HISS run on Zr2CuP (Amm2, no. 38), manganese incorporated on the copper sublattice (Mn_Cu), 1 in every 7 substituted finished: near-Fermi-level density of states (DOS, window half-width ≈ 0.4 eV) = 0.424 states/eV per atom
SCAN+rVV10 run on TiMo3S2Se6 (Cm), Bi substituting for S (next to 1 Mo and 2 Ti), 1 in 4 finished: near-Fermi-level density of states (DOS, window half-width ≈ 0.4 eV) = 0.293 states/eV per atom
DFT (PBEsol) run on ZrNiSi2 (Cmcm, no. 63), copper incorporated on the nickel sublattice (Cu_Ni), 1 in every 8 substituted (remark: doubtful: it relaxed to a cell whose proportions differ from the given one's by over 8%) finished: near-Fermi-level density of states (DOS, window half-width ≈ 0.4 eV) = 0.272 states/eV per atom
r2SCAN meta-GGA run on La9ScSn2 (P4/mmm, no. 123), neutral hydrogen in an interstitial position (H_i), 24-atom supercell finished: near-Fermi-level density of states (DOS, window half-width ≈ 0.4 eV) = 1.192 states/eV per atom
r2SCAN meta-GGA run on Mg3YCu8 (Cm, no. 8) finished: near-Fermi-level density of states (DOS, window half-width ≈ 0.4 eV) = 0.443 states/eV per atom
SG4 run on La2PtCu3 (Fmmm) finished: near-Fermi-level density of states (DOS, window half-width ≈ 0.4 eV) = 0.625 states/eV per atom
DFT-LDA run on FeNi3P2 (C2/c, no. 15) finished: near-Fermi-level density of states (DOS, window half-width ≈ 0.4 eV) = 0.471 states/eV per atom
r2SCAN+D3(BJ)-ATM+SOC run on W2TiSi2C5 (R3m) finished: near-Fermi-level density of states (DOS, window half-width ≈ 0.4 eV) = 0.361 states/eV per atom
r2SCAN meta-GGA run on VCr4Al (F-43m, no. 216), tungsten incorporated on the chromium sublattice (W_Cr), 1 in every 16 substituted finished: near-Fermi-level density of states (DOS, window half-width ≈ 0.4 eV) = 0.548 states/eV per atom
HSE06 hybrid DFT run on Co3Al (Fm-3m, no. 225), iron incorporated on the cobalt sublattice (Fe_Co) (next to 4 Al and 4 Co), 1 in every 24 substituted finished: near-Fermi-level density of states (DOS, window half-width ≈ 0.4 eV) = 0.326 states/eV per atom, spin polarisation of the electronic states near the Fermi level = -34.88 %, total spin moment per cell = 44.18 μB, highest spin magnetic moment among all atomic sites = 3.062 μB
MS-B86bl run on Mg3YPd4 (P4/mmm, no. 123) finished: near-Fermi-level density of states (DOS, window half-width ≈ 0.4 eV) = 0.393 states/eV per atom
DFT-LDA run on Sc2AsSe (P63/mmc), W substituting for Sc, 1 in 16 finished: near-Fermi-level density of states (DOS, window half-width ≈ 0.4 eV) = 0.417 states/eV per atom
HSEsol run on D019 WIr3, indium incorporated on the iridium sublattice (In_Ir), 1 in every 18 substituted finished: near-Fermi-level density of states (DOS, window half-width ≈ 0.4 eV) = 0.433 states/eV per atom
HSE06 hybrid DFT run on Sr2Pt4GaAl3 (C222, no. 21), lanthanum incorporated on the strontium sublattice (La_Sr), 1 in every 6 substituted finished: near-Fermi-level density of states (DOS, window half-width ≈ 0.4 eV) = 0.419 states/eV per atom
r2SCAN meta-GGA run on PtAu2Zn (P4mm), Al substituting for Zn, 25% Al finished: near-Fermi-level density of states (DOS, window half-width ≈ 0.4 eV) = 0.279 states/eV per atom
r2SCAN meta-GGA run on LiAg3Ru2O6 (C2/m, no. 12), aluminum incorporated on the ruthenium sublattice (Al_Ru), 1 in every 6 substituted (remark: doubtful: two programs disagree under PBEsol) finished: near-Fermi-level density of states (DOS, window half-width ≈ 0.4 eV) = 0.188 states/eV per atom, total spin moment per cell = 11 μB, highest spin magnetic moment among all atomic sites = 1.426 μB
DFT (PBEsol) run on La2RhZn3 (Pmm2, no. 25), copper incorporated on the rhodium sublattice (Cu_Rh), 1 in every 4 substituted finished: near-Fermi-level density of states (DOS, window half-width ≈ 0.4 eV) = 0.750 states/eV per atom
AM05 run on InAl5P4Sb2 (P3m1, no. 156) finished: near-Fermi-level density of states (DOS, window half-width ≈ 0.4 eV) = 0.116 states/eV per atom
r2SCAN meta-GGA run on InAl5P3As3 (P3m1, no. 156), neutral phosphorus antisite on the arsenic site (P_As) (site 1 of 3), 36-atom supercell finished: near-Fermi-level density of states (DOS, window half-width ≈ 0.4 eV) = 0.204 states/eV per atom
WC run on La3Ga (P6_3/mmc, no. 194) finished: near-Fermi-level density of states (DOS, window half-width ≈ 0.4 eV) = 1.123 states/eV per atom
HSE06 hybrid DFT run on SrMg7Al5 (Cm, no. 8), neutral magnesium antisite on the aluminum site (Mg_Al) (12-fold site), 26-atom supercell finished: near-Fermi-level density of states (DOS, window half-width ≈ 0.4 eV) = 0.333 states/eV per atom
DFT (PBEsol) run on L10 CoPt finished: near-Fermi-level density of states (DOS, window half-width ≈ 0.4 eV) = 1.186 states/eV per atom, spin polarisation of the electronic states near the Fermi level = -53.34 %, highest spin magnetic moment among all atomic sites = 1.809 μB, ΔH_mix from the Fm-3m end members Co and Pt = -86.04 meV/atom [measured: ordered moment 1.7 μB (for Co, on a powder)]
optPBE-vdW run on Ag3As2O8 (P-1, no. 2), neutral lithium in an interstitial position (Li_i), 26-atom supercell finished: near-Fermi-level density of states (DOS, window half-width ≈ 0.4 eV) = 0.311 states/eV per atom
DFT-LDA run on AuSb2F12 (P-1, no. 2), neutral missing fluorine atom (v_F) (site 4 of 6), 30-atom supercell (remark: doubtful: the average over energy may be far from the value at the Fermi level itself, and can even change the other way) finished: near-Fermi-level density of states (DOS, window half-width ≈ 0.4 eV) = 0.228 states/eV per atom
DFT (PBEsol) run on Ti2FeIr2PdGa2 (P-4m2, no. 115) finished: near-Fermi-level density of states (DOS, window half-width ≈ 0.4 eV) = 0.415 states/eV per atom
HSE06 hybrid DFT run on Zr4AuN3 (P6_3/mmc, no. 194), fluorine incorporated on the nitrogen sublattice (F_N) (site 2 of 2), 1 in every 18 substituted finished: near-Fermi-level density of states (DOS, window half-width ≈ 0.4 eV) = 0.313 states/eV per atom
r2SCAN meta-GGA run on Ca3PtGa3Sn2 (P31m, no. 157) finished: near-Fermi-level density of states (DOS, window half-width ≈ 0.4 eV) = 0.346 states/eV per atom
DFT (PBEsol) run on HfNbTi2O8 (Pmm2, no. 25), neutral missing titanium atom (v_Ti) (site 2 of 2), 24-atom supercell finished: near-Fermi-level density of states (DOS, window half-width ≈ 0.4 eV) = 0.001 states/eV per atom
HSE06 hybrid DFT run on Au4InBiSb2 (I4/mmm, no. 139), neutral missing antimony atom (v_Sb), 32-atom supercell finished: near-Fermi-level density of states (DOS, window half-width ≈ 0.4 eV) = 0.399 states/eV per atom
r2SCAN meta-GGA run on Fe2Co3 (P3m1, no. 156) finished: near-Fermi-level density of states (DOS, window half-width ≈ 0.4 eV) = 0.865 states/eV per atom, spin polarisation of the electronic states near the Fermi level = -70.46 %, highest spin magnetic moment among all atomic sites = 2.773 μB
MS1 run on Ti2Sn (P6_3/mmc, no. 194) finished: near-Fermi-level density of states (DOS, window half-width ≈ 0.4 eV) = 0.797 states/eV per atom
DFT-LDA run on Ca3Mg3In2 (P-62m, no. 189), neutral missing indium atom (v_In), 24-atom supercell finished: near-Fermi-level density of states (DOS, window half-width ≈ 0.4 eV) = 0.726 states/eV per atom